First-principles data

a model fitted to full electron-phonon transport (PBEsol, on bands fitted to HSE06's) gives AlSi2P (#160) (carriers: electrons) (remark: not converged) a highest direction-averaged electron power factor (PF), modelled by a fit to full matrix elements of 65 μW/(cm K²). r2SCAN+U+rVV10 gives CoMoTeO6 (P21212) a B_0 of 71 GPa. AMSET without the carriers' screening of phonons (r2SCAN's bands fitted to HSE06's, with spin-orbit coupling) predicts that Cd4AsP3 (P21) (temperature: 600, bands: hse06, carriers: holes, doping: 19) has a hole mobility at 600 K (AMSET) of 42 cm2/V·s, a μ_h (AMSET, 600 K, second-best axis) of 39 cm2/V·s, a fraction of hole scattering due to polar phonons in the pure crystal at 600 K of 99 %, a hole POP scattering rate at 600 K (undoped crystal) of 84.7 per ps, a hole drift mobility μ computed using AMSET at a carrier density of 10¹⁹ cm⁻³ and 600 K of 38 cm2/V·s and an electrical conductivity σ computed with AMSET for 10¹⁹ cm⁻³ hole doping at 600 K of 61 S/cm. r2SCAN+D4 gives GaHfTe (P4/nmm) a modulus of rigidity of 61 GPa and a Young modulus of 151 GPa. r2SCAN+U predicts that the (22-1) surface plane of NiGeO3 (#15) has a surface energy σ of 1.09 J m⁻². DFT (PBEsol) predicts that the (001) surface plane of Co3P (#129) has a surface energy σ of 2.25 J m⁻². HSE06 hybrid DFT gives NpTa3B4O16 (C222) a computed energy gap of 2.86 eV. HSE06 with independent particles gives Bi2CrRhO6 (#146) (wavelength: 193) an optical absorption coefficient at 193 nm (HSE06 bands) of 110.06 per μm and an independent-particle optical dielectric constant from the HSE06 band structure of 6.32. HSE06 hybrid DFT predicts that K2Cd2Te3 (#92) has a computed energy gap of 1.93 eV. As measured, K2Cd2Te3 (P21/c) has a band gap of 1.93 eV (optical). r2SCAN+rVV10 gives the (11-20) surface plane of Bi2SeS2 (#160) a surface energy σ of 0.57 J m⁻². r2SCAN, from the Fermi surface predicts that InNb2O6 (P42/mnm) has a mean plasma energy ħω_p of 0.34 eV. DFT (PBEsol) predicts that Hf3Be4C5 (R-3m) has a cell volume per atom of 9.6 A^3/atom. r2SCAN meta-GGA gives ZnV2O6 (Pbcn) a B_0 of 161 GPa. In experiments on ZnV2O6 (monoclinic ambient phase, C2/m), the bulk modulus is 129 GPa (300 K, high-pressure synchrotron powder XRD). r2SCAN+U+rVV10 gives GaMoF6 (#148) a heat of formation of -2.86 eV atom⁻¹. r2SCAN meta-GGA predicts that the (211) surface of TbNiC2 (Amm2) (no spin) has a surface energy σ of 1.78 J m⁻². r2SCAN meta-GGA predicts that LaAl3Sn2O8 (#224) has a heat of formation of -2.78 eV atom⁻¹. r2SCAN meta-GGA predicts that Ca2PtO4 (#189) has a calculated density of 6.63 g/cm³, a formation energy ΔE_cp relative to the most competing phases of 37 meV per atom and a cohesive energy of 5.21 eV atom⁻¹. r2SCAN+D4 gives orthorhombic V2O5 (#59) a calculated density of 3.46 g/cm³ and a formation energy ΔE_cp relative to the most competing phases of 14 meV per atom. Experiment gives it a density of 3.357 g/cm³. r2SCAN meta-GGA gives RbKNaAlH2F4 (#131) a heat of formation of -2.41 eV atom⁻¹. r2SCAN+rVV10 gives GeTe (#166) a calculated density of 5.84 g/cm³, a cohesive energy of 3.35 eV atom⁻¹ and a N(E_F) of 0.034 per eV per atom. In the lab, GeTe (R3m) shows a density of 6.14 g/cm³ and a cohesive energy of 589 kJ/mol (heats of formation). AMSET (on r2SCAN's bands) predicts that ordered Hg0.5Cd0.5Br2 (#166) (wavelength: 355, thickness: 2000, diameter: 50, bias: 3, gap: HSE06, bands: semilocal) has an electron mobility (μ_e) in the PD of 28.9 cm2/V·s and a hole mobility in the photodiode of 3.7 cm2/V·s. r2SCAN meta-GGA gives HfPdAu (#107) a current spin polarization (I_maj − I_min)/(I_maj + I_min) of 0.00 %, an ω_p,min over all directions of 4.07 eV, a largest principal plasma frequency of 4.83 eV, a ρλ of 16.0 10⁻¹⁶ Ω m², a resistivity–mean free path product along the most favorable axis of 14.9 10⁻¹⁶ Ω m² and a ρλ along the worst axis of 18.8 10⁻¹⁶ Ω m². r2SCAN meta-GGA predicts that V2O3(SeO3)2 (#14) has a magnetization M of 0.00 μB per atom. r2SCAN meta-GGA gives Ba4Ca2NdAgHf8O24 (Pm) a formation energy ΔE_cp relative to the most competing phases of 51 meV per atom. r2SCAN+rVV10 gives ordered Cd0.5Zn0.5Te (#122) a magnetization M of 0.00 μB per atom. r2SCAN meta-GGA gives the (010) surface plane of Sc3ZnAl7Ge (#63) a surface energy σ of 1.01 J m⁻². r2SCAN meta-GGA predicts that the (22-1) surface plane of Sc3Ga2Al6Ge (#12) has a WF of 4.26 eV. Meep, on r2SCAN+rVV10 with the gap of HSE06 predicts that NaLi3Mg2Cd2Bi4 (#111) has an extinction ratio of the wire grid at 365 nm of 54.4 dB and a transmission of the wire grid at 365 nm of 59 %. r2SCAN meta-GGA gives Mg2Pd (P6222) a hyperbolic bandwidth of 0.00 eV, a CIELAB chroma C*_ab of 4, a L* value of 83, a colour coordinate a* of 0.00, a CIELAB b* of 4 and a lowest of the three principal plasma energies of 5.91 eV. HSE06, with a whole hole gives BaBOF3 (#14) (element: B, hole: whole) a B K-edge E_0 (first inflection, HSE06) of 196.8 eV, a B K-edge first-peak energy (HSE06) of 197.2 eV, a HSE06 σ_abs at the first B K-edge XAS peak of 10.533 Mb and a HSE06 B K-edge XANES main peak position of 197.2 eV. r2SCAN meta-GGA predicts that Sr8Be2GeSi5O16(BO3)4 (#3) has a calculated density of 3.96 g/cm³, a formation energy ΔE_cp relative to the most competing phases of 33 meV per atom and a cohesive energy of 6.24 eV atom⁻¹. r2SCAN meta-GGA gives Cs2Rb4O (#142) a cell volume per atom of 68.8 A^3/atom.